Simulation summary

DFT (PBEsol) gives rhombohedral yttrium orthoaluminate (YAlO3) in R-3c, No. 167 a computed smallest valence-to-conduction band gap at the same k-point of 5.081 eV.
DFT (PBE) predicts that orthorhombic W3GeSi5 in Imm2, No. 44 has an a of 3.249 Å, a b-axis lattice constant of 9.758 Å, a lattice parameter c of 7.931 Å, a theoretical density of 10.10 g/cm³, a nearest-neighbor distance averaged over all atoms of 2.604 Å and a shortest Ge–X distance (X in the first shell) of 2.650 Å.
WC predicts that α-cobalt in P6_3/mmc, No. 194 (+1.6% biaxial strain in the (0001) plane) (remark: doubtful) has a mean carrier speed at the Fermi energy of 3.506 10⁵ m/s.
optB88-vdW predicts that cubic palladium ditelluride (PdTe2) in Pa-3, No. 205 has an atomic volume of 25 A^3/atom. Experiment gives PdTe2 (P-3m1) a volume of 23.90 Å³/atom (113 K, diffraction).
GLLB-SC predicts that monoclinic SrC2N2Te2 in C2/c, No. 15 (remark: doubtful) has a harmonic average of the effective mass of holes over crystal directions of 1.355 mₑ.
rev-vdW-DF2 predicts that trigonal SnPtS2Se2 in P-3m1, No. 164 has a wavenumber of the lowest-lying optical phonon at the Brillouin zone centre (negative if imaginary) of 25.46 cm⁻¹.
PBE+D3 predicts that cubic AsTe in Fm-3m, No. 225 (remark: without LO-TO splitting) has a highest phonon wavenumber at q = 0 (without LO–TO splitting) of 141 cm⁻¹.
GFN1-xTB (tight binding) gives 3C-silicon carbide in F-43m, No. 216 (-0.75% uniaxial strain along [110]) (remark: doubtful) an electron effective mass m* of 0.43 mₑ. In experiments on unstrained SiC (3C, F-43m), the electron mass is 0.32 m_e (conductivity).
DFT (PBEsol) predicts that tetragonal ordered Cd0.25Zn0.25Hg0.5Te in P-42m, No. 111 (+2% uniaxial strain along [001]) has a wavenumber of the lowest-lying optical phonon at the Brillouin zone centre (negative if imaginary) of 18.22 cm⁻¹.
DFT (r2SCAN) predicts that W2C in Pbcn has an atomic volume of 12 A^3/atom.
DFT (PBE) gives orthorhombic SrAl2ZrO6 in Imm2, No. 44 (at 3 GPa) a maximum distance from Al to its first-shell neighbors of 2.040 Å and a volumetric strain of -1.759 %.
PBE0 predicts that tetragonal ordered Sr0.5Ca0.5HfO3 in P4/mmm, No. 123 (at 3 GPa) has a computed smallest valence-to-conduction band gap at the same k-point of 6.084 eV.
HSE06@PBE predicts that hexagonal ordered InGa0.5Al0.5O3 in P-6m2, No. 187 (+1.5% shear strain between [0001] and [11-20]) has a computed electronic band gap of 3.1 eV.
PET-MAD-S 1.6 (machine-learned potential) gives orthorhombic aluminum tantalate (AlTaO4) in Pbcn, No. 60 (+1% biaxial strain in the (010) plane) an atomic volume of 10 A^3/atom. As measured, unstrained AlTaO4 (Pbcn) has a volume of 10.06 Å³/atom (diffraction).
PET-OMat-S (machine-learned potential) gives trigonal In3Al2GaN6 in P31m, No. 157 a formation enthalpy of -0.5 eV per atom.
DFT (PBEsol) predicts that tetragonal copper indium oxide (CuInO2) in P4mm, No. 99 (at 6 GPa) has an atomic volume of 11 A^3/atom. Experiment gives CuInO2 (R-3m) at ambient pressure a volume of 13.60 Å³/atom (diffraction).